First-principles data

formula & space group & case & method & result & measured \\
\hline
tantalum heminitride (01$\bar{1}$1) & P$\bar{3}$m1 & - & r²SCAN & surface energy σ 1.97 J/m^2 & - \\
zirconium osmium nitride Zr$_{4}$Os$_{2}$N & Fd$\bar{3}$m & - & r²SCAN & ρ 10.61 g cm⁻³; E$_{hull}$ (compound itself excluded from the hull) 32 meV/atom; cohesive energy E$_{c}$ 7.17 eV/atom; DOS(E$_{F}$) 0.33 per eV per atom & - \\
Ca(IO$_{3}$)$_{2}$·H$_{2}$O & P2$_{1}$/c & - & r2SCAN0 & calculated energy band gap 6.33 eV & - \\
Ba2PdGa7 & P-4m2 & - & r²SCAN & average volume per atom 22.1 Å³ per atom & - \\
lithium tantalum niobium oxide Li$_{4}$Ta$_{3}$NbO$_{12}$ & R3 & - & HSE06, of the electrons alone, at long wavelengths & birefringence 0.015; refraction index 2.094 & - \\
FeNi$_{2}$O$_{6}$Sb & R3 & - & Boltzmann equation in r2SCAN & relative coherence contribution to the lattice thermal conductivity at room temperature (BTE, r2SCAN) 1.89 %; mean ratio of phonon line width to phonon frequency at room temperature (DFT-BTE, r2SCAN) 1.43 % & - \\
AsS$_{2}$Y$_{4}$ & Cmcm & - & r2SCAN, with independent particles & film extinction coefficient at 365 nm 1.42; real part of the film's complex refractive index at 365 nm 2.17 & - \\
vanadium phosphide V$_{3}$P & P4$_{2}$/n & - & r²SCAN & shear modulus 99 GPa; E-modulus 257 GPa & - \\
Zn3InAlO6 & R3m & - & HSE & calculated energy band gap 3.10 eV & - \\
CdHg$_{2}$SSe$_{2}$ & Cmc2$_{1}$ & - & r2SCAN+rVV10 & calculated energy band gap 0.09 eV & - \\
lithium scandium oxide Li$_{3}$Sc$_{5}$O$_{8}$ & P$\bar{4}$m2 & spin-orbit: if heavy & linear response in r2SCAN & electron-phonon coupling parameter λ$_{el}$-ph 0.38 & - \\
cesium indium oxide CsInO$_{2}$ & P6$_{3}$/mmc & - & Boltzmann equation in r2SCAN & relative coherence contribution to the lattice thermal conductivity at room temperature (BTE, r2SCAN) 3.00 %; ratio of maximum to minimum directional lattice thermal conductivity at room temperature from the Boltzmann transport equation with the r2SCAN functional 1.43; minimum principal component of κ$_{ph}$(300 K) from the BTE at the r²SCAN level 5.10 W/mK; mean ratio of phonon line width to phonon frequency at room temperature (DFT-BTE, r2SCAN) 3.40 %; κ$_{l}$,avg at room temperature (r²SCAN) 6.55 W/mK & - \\
intermetallic MnNi$_{4}$Zn$_{3}$ & I4/mmm & - & r2SCAN, from the optical spectrum & Drude plasma energy ħω_p 4.36 eV & - \\
stoiberite (Cu$_{5}$O$_{10}$V$_{2}$) & - & gap: own, wavelength: 263, period: 136, width: 41, height: 204 & Meep, on r2SCAN+U & wire grid polariser extinction ratio (ER) at 263 nm 46.4 dB; WGP transmittance T at λ = 263 nm 27 % & - \\
intermetallic BaPd$_{5}$Sn$_{3}$ & Cmcm & - & r²SCAN & average volume per atom 21.7 Å³ per atom & - \\
Zr3GeSi & Cmmm & - & r2SCAN+rVV10 & unscreened plasma frequency along a 3.31 eV; b-axis plasma frequency 3.24 eV; plasma frequency along the c axis 3.72 eV; ħω_p (largest principal component) 3.72 eV & - \\
P$_{2}$SeY$_{3}$ & P$\bar{3}$m1 & - & r²SCAN & formation enthalpy -2.01 eV/atom & - \\
bismuth indium oxide BiInO$_{4}$ & P2/c & carriers: electrons & HSE06 with spin-orbit coupling where it matters, over all directions & effective mass of electrons 0.17 m₀ & - \\
Mg$_{4}$SeTe$_{3}$ & P$\bar{4}$m2 & - & r2SCAN+rVV10 & max. principal κ$_{L}$ (300 K, BTE, r2SCAN) 10.79 W/mK; isotope effect P = κ$_{pure}$/κ$_{nat}$ − 1 on the lattice thermal conductivity at room temperature in vdW-corrected r2SCAN 4.8 % & - \\
intermetallic Ta$_{2}$W & I4/mmm & no spin & r²SCAN & ρ 17.57 g cm⁻³; cohesive energy E$_{c}$ 8.00 eV/atom; DOS(E$_{F}$) 0.893 per eV per atom & - \\
ZnWO4 & P2/c & - & r2SCAN+U & κ$_{ph}$,a (300 K, r2SCAN+U BTE) 4.34 W/mK; lattice thermal conductivity along the b axis at room temperature (BTE, r2SCAN+U) 2.72 W/mK; lattice thermal conductivity along the c axis at room temperature (BTE, r2SCAN+U) 6.55 W/mK; lattice thermal conductivity along the most conductive direction at room temperature (BTE, r2SCAN+U) 6.62 W/mK; thermal-conductivity-weighted median phonon mean free path Λ$_{50}$ at room temperature (Boltzmann transport, r2SCAN with Hubbard U) 13.1 nm; directionally averaged isotopically pure lattice thermal conductivity κ$_{lat}$ at room temperature from the Boltzmann transport equation with r²SCAN+U 4.57 W/mK & thermal conductivity = 4.54 W/(m K) (along c, 300 K, steady-state longitudinal heat flow) \\
potassium triiodomercurate(II) & Pna2$_{1}$ & - & r2SCAN+rVV10 & formation enthalpy -0.88 eV/atom & - \\
YRh5 & P6/mmm & (10-12) surface & r²SCAN & electron work function 4.29 eV & - \\
TiW7 & P4/mmm & - & linear response in r2SCAN & electron-phonon coupling parameter λ$_{el}$-ph 0.17 & - \\